DFT results

Calculations on the cubic Ba2AuCu (110) surface (#225) (11.0 Å film) with HSE12s yield a computed VBM–CBM gap of 0.00 eV.

With PBEsol+DMFT, we obtain for the orthorhombic HfTi2N2 (010) surface (#71) (4.1 Å film) a computed VBM–CBM gap of 0.00 eV.

Calculations on a (001) film of YAl (about 11 Å thick, with In for the outermost Al) with HISS yield a computed VBM–CBM gap of 0.00 eV.

Calculations on a (110) thin film of Au8Sb (about 13 Å thick) with DFT-HSE06 yield a computed VBM–CBM gap of 0.00 eV.

Calculations on Sc2IrNi3 (R-3m) with DFT-HSE06 yield a computed VBM–CBM gap of 0.00 eV.

Calculations on the tetragonal Li2BrI (110) surface (#122) (10.7 Å film) with DFT-PBEsol yield a computed VBM–CBM gap of 4.52 eV.

Calculations on LiLuTe2 (P-3m1) with DFT-r2SCAN yield a computed VBM–CBM gap of 1.36 eV.

Calculations on the orthorhombic FeAl (001) surface (#74) (16.3 Å film) with DFT-HSE06 yield a computed VBM–CBM gap of 0.00 eV. When bulk FeAl (Pm-3m) is measured, the band gap is 0 eV (metallic, no gap).

Calculations on the (010) surface of KGeF2Cl (P21/m) (11.7 Å film) with DFT-HSE06 yield a computed VBM–CBM gap of 4.78 eV.

Calculations on orthorhombic SrAu2SnS4 (#23) with PBEsol+D3 yield a computed VBM–CBM gap of 1.07 eV.

Calculations on the (100) surface of LaPtRhGe2 (P4/nmm) (8.5 Å film) with r²SCAN+SOC yield a computed VBM–CBM gap of 0.00 eV.

With DFT-HSE06, we obtain for the tetragonal Fe2Co2Ni (100) surface (#107) (7.4 Å film) a computed VBM–CBM gap of 0.00 eV.